Calculated properties

At the r2SCAN+rVV10 level, Cr2BrCl5 in Cm, no. 8 (remark: the magnetic order is undecided) shows a magnetization M of 0.75 μB per atom. At the r²SCAN level, YNiSi2 in Cmcm, no. 63 shows a formation energy from the elements of -0.81 eV per atom. At the HSE06 level, KBBF (KBe2(BO3)F2) shows a calculated bandgap energy of 7.86 eV. In experiments on it, the optical gap is 9.7 eV (7 K, lowest). According to r²SCAN, ScZrCo2 in Fm-3m has a volume per atom of 16.0 Å³/atom. According to r²SCAN, GdMn3B2 in P6/mmm, no. 191 has a formation energy from the elements of -0.30 eV per atom. According to HSE06, InBr in Pm-3m, no. 221 has a calculated lowest direct bandgap of 1.40 eV. In the lab, InBr (Cmcm) shows a smallest direct gap of 2.33 eV (2 K, polarised reflection). According to r2SCAN0, low-cristobalite AlPO4 in C2221, no. 20 has a calculated bandgap energy of 8.61 eV. In the lab, AlPO4 (phase not stated) shows an optical gap of 8.1 eV. According to the RPA on the volume (on PBEsol's orbitals), CsNaZnO2 in C2/c, no. 15 has a V_RPA of 16.65 Å³/atom. At the r2SCAN+U level, RbCo2F6 in F-43m, no. 216 shows a largest local moment of 3.13 μ_B, a saturation magnetic polarisation J_s of 0.09 T and an E(lowest non-FM order) − E(FM) of -106 meV per magnetic atom. According to r²SCAN, BaMn(CO3)2 in R-3m has a formation energy from the elements of -2.08 eV per atom. According to mBJ, rhombohedral BiAlO3 in R3c, no. 161 has a calculated minimum direct gap minus fundamental gap with the modified Becke–Johnson potential of 0.02 eV. According to r²SCAN, orthorhombic perovskite CuSeO3 has a calculated lowest direct bandgap of 1.35 eV. According to r2SCAN+rVV10, ReF7 in P-1, no. 2 has a mass per unit volume of 5.25 g/cm³, a decomposition energy ΔE_d (compound minus competing phases) of -194 meV per atom and an energy of cohesion of 4.04 eV per atom. Experiment gives ReF7 (phase not stated) a density of 4.32 g/cm³. According to r2SCAN+D4, Bi2O2BrCl in P4mm, no. 99 has a magnetization M of 0.00 μB per atom. At the r2SCANh level, KV2O4 in Pmmn, no. 59 shows a calculated bandgap energy of 1.11 eV. According to HSE06, KAlTiO4 in P-3, no. 147 has a calculated bandgap energy of 6.52 eV. According to PBE, SrAuGe3 in I4mm, no. 107 has a magnetization M of 0.00 μB per atom. According to r2SCAN+U, Fe2O3 in Pmma has a magnetization M of 0.00 μB per atom. As measured, Fe2O3 (maghemite (γ)) has a saturation moment per atom of 0.486 μB (0 K). According to r2SCAN+U+rVV10, V2SCl3 in C2/c has a current spin polarization along the optimal direction of 0.0 %, a largest altermagnetic splitting between spin-up and spin-down bands of 0.00 eV, a mean altermagnetic band splitting of 0.000 eV and a stabilization energy of the best altermagnetic state over the best non-altermagnetic state of -25.1 meV per magnetic atom. At the r2SCAN+rVV10 level, BaIn4Te3 in I4/mcm shows a formation energy from the elements of -0.62 eV per atom. At the r²SCAN level, ReGaGe in I4mm, no. 107 (spin polarisation off) shows a mass per unit volume of 12.59 g/cm³, an energy of cohesion of 4.79 eV per atom and a Fermi-level density of states of 0.013 per eV per atom. At the r²SCAN level, KLiMgSn in F-43m shows a volume per atom of 24.8 Å³/atom. At the r²SCAN level, Mn2NiGe2 in Pmma, no. 51 shows a magnetization M of 1.34 μB per atom. At the r²SCAN level, NaNi2O4 in C2/m, no. 12 shows a smallest principal value of the plasma frequency tensor of 0.58 eV, a largest principal plasma frequency of 2.93 eV, an rms Fermi velocity of 1.69 10⁵ m/s, a ρ_0λ of 26.8 10⁻¹⁶ Ω m², a ρλ figure of merit along the optimum axis of 11.9 10⁻¹⁶ Ω m² and a ρλ along the worst axis of 173.9 10⁻¹⁶ Ω m². According to r²SCAN, KSrMo8O12 in P4/m, no. 83 (remark: the magnetic order is undecided) has a magnetization M of 0.00 μB per atom. At the r²SCAN level, EuBeSi2N4 in P-62c, no. 190 shows a volume per atom of 12.0 Å³/atom. According to r²SCAN, NiSi3P4 in I-42m has a calculated lowest direct bandgap of 0.63 eV. According to r2SCAN+rVV10, Mn(NH3)2I2 in Pbam, no. 55 has a largest local moment of 4.12 μ_B, a saturation magnetic polarisation J_s of 0.00 T and an E(lowest non-FM order) − E(FM) of -12 meV per magnetic atom. According to r2SCAN+U, MnFeO2 in P4/mmm, no. 123 has a largest local moment of 4.21 μ_B, a saturation magnetic polarisation J_s of 0.00 T and an E(lowest non-FM order) − E(FM) of -59 meV per magnetic atom. At the HSE06 level, KSbSe2 in P-1, no. 2 shows a calculated lowest direct bandgap of 2.14 eV. At the optB86b-vdW level, Rh4GeTe7 in R3 shows a calculated bandgap energy of 0.00 eV. At the r2SCAN+rVV10 level, Pa(BH4)4 in I-42m, no. 121 (species: H2, start: crystal) shows a first-step weight loss due to H2 release of 5.55 %.